Simulation summary

DFT (PBEsol) gives pseudobrookite magnesium dititanate a volume of 11.3 Å³ per atom. Experimentally, it has a volume of 11.37 Å³/atom (diffraction). r2SCAN meta-GGA predicts that Sc4Al3N7 in R-3m ((0001) in-plane biaxial strain of -4.5%) has a strain normal to the (0001) plane of 1.618 %. DFT-LDA predicts that silica in I41/amd (remark: doubtful: it includes the strain energy of another functional's geometry) has a formation energy of -3.06 eV per atom. Experiment gives SiO2 (amorphous, glass) a formation enthalpy of -903.49 kJ/mol. r2SCAN meta-GGA predicts that Si2CGe in Pm (uniaxial strain ε = +2.4% along [001]) has a density of states within about 0.2 eV of the Fermi level of 0.094 states/eV per atom. MACE-MPA-0 (machine-learned potential) gives InGa2Al3N6 in P31m a volume of 11.8 Å³ per atom. SevenNet-l3i5 (machine-learned potential) predicts that Mg2InAl3O8 in R-3m ((10-10) in-plane biaxial strain of -3%) has a volume of 10.2 Å³ per atom. DFT (PBEsol) predicts that HgZnS2 in P3m1 (+1.5% uniaxial strain along [11-20]) has a mean transverse strain of -0.496 %. SevenNet-l3i5 (machine-learned potential) predicts that B2 TiRu in Pm-3m has a volume of 14.7 Å³ per atom. In experiments on it, the volume is 14.42 Å³/atom (diffraction). DFT (PBE) predicts that Ga7P3Sb4 in Imm2 (lattice parameters set to In7P3Sb4 values) has a mean distance to the nearest neighbour of 2.724 Å and a mean distance from the Ga site to its 4 nearest neighbours of 2.750 Å. DFT (PBEsol) predicts that Sc4AlN5 in Immm has a volume of 10.6 Å³ per atom. r2SCAN meta-GGA predicts that B3N2P in Imm2 (remark: doubtful: it includes the strain energy of another functional's geometry) has a formation energy of -0.60 eV per atom. DFT (PBE) predicts that Na2KS3 in Amm2 has a density of 1.939 g/cm³, a mean distance to the nearest neighbour of 2.564 Å, a lattice constant a of 5.642 Å, a lattice constant b of 13.72 Å, a lattice constant c of 8.021 Å and a mean distance from the K site to its 6 nearest neighbours of 3.140 Å.